Simulation summary

According to rSCAN, hexagonal Sc2NbB6 in P6/mmm, No. 191 has a volume of 9.6 Å³ per atom.

According to r2SCAN, trigonal NaPbLaBr6 in P3, No. 143 has a volume of 29.3 Å³ per atom.

At the vdW-DF3-opt1 level, rhombohedral La2PbI2 in R-3m, No. 166 shows a volume of 39.4 Å³ per atom.

At the PBEsol level, tetragonal Al5MoRh4 in P4/mmm, No. 123 shows a volume of 13.5 Å³ per atom.

At the rev-vdW-DF2 level, tetragonal VNbO5 in P4/nmm, No. 129 shows a volume of 13.4 Å³ per atom.

According to PBEsol+D3(BJ), orthorhombic CsPbI2Br in Pmmm, No. 47 has a volume of 41.3 Å³ per atom. As measured, CsPbI2Br (P21/m) has a volume of 48.16 Å³/atom (295 K, diffraction).

At the r2SCAN level, CdHg3S4 in R3m shows a volume of 26.0 Å³ per atom.

According to r2SCAN, orthorhombic Ti4MoGeSi2 in Imm2, No. 44 has a volume of 15.1 Å³ per atom.

At the OFR2 level, tetragonal Na2InAlSe4 in I-4, No. 82 shows a volume of 27.7 Å³ per atom.

At the MACE-MPA-0 (machine-learned potential) level, Mg5HgSTe5 in Pmm2 shows a volume of 32.9 Å³ per atom.

At the HSE06 level, tetragonal AgAl3Bi2Se2 in P-4m2, No. 115 (under 1 GPa) shows a volume of 27.8 Å³ per atom.

According to PBEsol, orthorhombic InB2Al2P5 in C2221, No. 20 has a volume of 17.4 Å³ per atom.